DFT results

Formula  Space group  Method  Remark  Energy of formation [eV/atom]  observed
LaInSe2  Pmn21  PBEsol  -  -1.4  -
ordered Ba0.25Ca0.75O  Cmmm  TPSS  -  -2.8  -
ScInO3  R-3  r2SCAN  -  -2.8  -
Al2Ga2TiO8  C2/m  SevenNet-0 (machine-learned potential)  -  -2.6  -
PbTi2SnO6  R3m  PBEsol  -  -2.4  -
Cs2SrMgBi2  P-4m2  r2SCAN  -  -0.7  -
PdSn2  Fm-3m  HSE06  -  -0.5  PdSn2 (I41/acd): formation enthalpy -150 kJ/mol, or -0.518 eV per atom (at 300 K, by direct drop calorimetry)
Y3Co2Ga  P4/mmm  LDA  doubtful: it includes the strain energy of another functional's geometry  -0.3  -
Fe3Sn2Pb  P-6m2  MACE-MPA-0 (machine-learned potential)  -  0.1  -
Zr3In3Al2  P-62m  r2SCAN+SOC  -  -0.4  -
WRh2  Cmcm  PBEsol  -  -0.2  -
BiSbIn2O6  R3  MACE-MPA-0+D3(BJ) (machine-learned potential)  -  -1.6  -
Ta4MoC4  I4/m  PET-MAD-S 1.6 (machine-learned potential)  -  -0.6  -
Y2IrCuC  P4/mmm  r2SCAN+SOC  -  -0.6  -
MoGa  Cmcm  PBEsol  -  0.0  -
Ga4NPAs2  Amm2  OFR2  doubtful: it includes the strain energy of another functional's geometry  -0.3  -
SrSnSe2  R-3m  LDA  -  -1.3  -
Zn3RhGa2  Immm  r2SCAN  -  -0.2  -
KRb3Sr4BiAs3  I4mm  HSE06  -  -0.8  -
LiPd2Cu9  P-3m1  mBEEF  -  -0.1  -
SrSn2SbAs  C2/m  r2SCAN  -  -0.5  -
V2MoSi2  P4/mbm  rSCAN  -  -0.5  -
ordered Mg0.6Zn0.4O  R-3m  r2SCAN  -  -2.4  -
HfTa3Nb2C3  P3m1  HSE06  doubtful: it includes the strain energy of another functional's geometry  -0.7  -